DFT results

intermetallic ScAgZn₂ in Fm3̄m; MS0; volume 16.3 Å³ per atom
Nb in Fm-3m; MACE-MPA-0 (machine-learned potential); volume 18.8 Å³ per atom; vs measured: Nb (Im-3m): volume = 18.07 Å³/atom (diffraction)